hybrid DFT (HSE06) gives delafossite ScCuO<sub>2</sub> in R-3m a calculated energy gap of 3.63 eV. Experiment gives ScCuO2 (R-3m) an optical gap of 3.88 eV (3-layer polytype, powder, UV-vis absorption spectra). GLLB-SC gives monoclinic BaSiSe<sub>3</sub> in C2/m an electron effective mass of 0.77 m_0. DFT (r2SCAN) gives TiNbNi in Fmmm a ρ of 7.333 g/cm³, a mean NN distance of 2.524 Å, a lattice parameter a of 4.905 Å, a lattice parameter b of 8.185 Å, a c-axis lattice parameter of 9.001 Å and a mean distance d<sub>avg</sub> of the 15 nearest atoms from the Nb site of 2.962 Å. DFT (PBEsol) predicts that orthorhombic TaNbC<sub>2</sub> in Pmmn (remark: without LO-TO splitting) has a highest optical phonon frequency at Γ of 661 1/cm. PET-OMat-S (machine-learned potential) gives Ba2ZrFeO6 in Fm-3m a mean atomic volume of 14.1 Å3/atom. DFT (LDA) predicts that orthorhombic VMo<sub>3</sub> in Immm has a DOS within ~0.4 eV of E<sub>F</sub> of 0.578 states/eV per atom. BEEF-vdW gives tetragonal Ba<sub>2</sub>SrCa<sub>7</sub>Zn<sub>2</sub> in I4mm a DOS within ~0.4 eV of E<sub>F</sub> of 1.220 states/eV per atom. hybrid DFT (HSE06) predicts that CoPt3O6 in Cmmm (remark: not the ground state) has a distance from oxygen to the furthest atom in its first coordination sphere of 2.171 Å.